Calculated properties

| Compound | Space group | Case | observed | Functional | Remark | Result |
|---|---|---|---|---|---|---|
| hafnium tantalum carbide HfTa2C3 | I4/mmm | - | - | SevenNet-l3i5 (machine-learned potential) | without LO-TO splitting | highest phonon wavenumber at q = 0 (without LO–TO splitting) 650 1/cm |
| Ir-Cu-Al compound Ir2CuAl | P3m1 | - | - | PET-OMat-S (machine-learned potential) | - | c44 74.51 GPa; ν_VRH 0.292; aggregate compressional wave velocity V_P 4.906 km s⁻¹; speed of sound (shear waves, polycrystal) 2.657 km s⁻¹; Debye temperature Θ_D from the average sound velocity 366.8 K |
| TaGeSi | P4/nmm | - | TaGeSi (phase not stated): band gap 0 eV (metallic, no gap) | r²SCAN | - | calculated VBM–CBM gap 0.0 eV |
| alpha-GeTe | R3m | -1% biaxial strain in the (0001) plane | unstrained GeTe (R3m): transverse speed of sound 1.8 km/s (polycrystal, resonant ultrasound spectroscopy); unstrained GeTe (trigonal, distorted NaCl, R3m): Debye temperature 205 K (calorimetric, three-dimensional Debye fit, 50 K to room temperature) | GGA-PBEsol | - | speed of sound (shear waves, polycrystal) 2.344 km s⁻¹; Debye temperature Θ_D from the average sound velocity 260.3 K |
| zirconium tantalum carbide ZrTa2C3 | P-3m1 | - | - | GGA-PBEsol | - | bulk resistivity × MFP, c direction 9.777 10⁻¹⁶ Ω m² |
| zirconium titanium nitride ZrTiN2 | P4/mmm | 1 + 1 superlattice | - | GGA-PBEsol | - | bulk resistivity × MFP, c direction 6.296 10⁻¹⁶ Ω m² |
| cuprous oxide | Pn-3m | - | band gap 2.0 eV (cuprite) | GW (G₀W₀@PBE) | - | calculated VBM–CBM gap 1.3 eV |
| Y-Au compound YAu | Pm-3m | on the lattice of YCu | - | PET-OMAD-S (machine-learned potential) | - | Voigt–Reuss–Hill shear modulus 43.46 GPa; Young's modulus (Voigt–Reuss–Hill average) 118.4 GPa; c11 178.2 GPa; c12 125.0 GPa; c44 60.40 GPa; ν_VRH 0.362 |
| SbAuPdSn | P3m1 | - | - | GGA-PBEsol | - | (ρλ)_avg over directions 11.60 10⁻¹⁶ Ω m²; ρ_0λ within the basal plane 10.28 10⁻¹⁶ Ω m²; bulk resistivity × MFP, c direction 15.62 10⁻¹⁶ Ω m²; ν_VRH 0.371; aggregate compressional wave velocity V_P 3.699 km s⁻¹; speed of sound (shear waves, polycrystal) 1.674 km s⁻¹ |
| L10 AuCu | - | - | volume 14.39 Å³/atom (diffraction) | r²SCAN | - | cell volume per atom 15 Å3/atom |
| rock-salt potassium bromide | Fm-3m | - | band gap 7.6 eV | rSCAN | - | calculated VBM–CBM gap 5.1 eV |
| LiRuGa2 | Fm-3m | - | - | PET-OMAD-S (machine-learned potential) | - | bulk modulus B 118 GPa |
| AlB2N2P | I-4m2 | +2.4% biaxial strain in the (001) plane | - | GGA-PBEsol | - | bulk modulus B 192 GPa |
| Y4PS3 | Pm-3m | - | - | GGA-PBEsol | doubtful | energy relative to the composition-weighted average of YS and YP in their Fm-3m forms -42.79 meV/atom |
| antifluorite sodium telluride | - | at 4 GPa | - | GW (G₀W₀@LDA) | - | calculated VBM–CBM gap 3.8 eV |
| B2 ScRu | Pm-3m | -0.5% biaxial strain in the (001) plane | unstrained ScRu (Pm-3m): volume 16.43 Å³/atom (diffraction) | DFT-LDA | - | cell volume per atom 15 Å3/atom |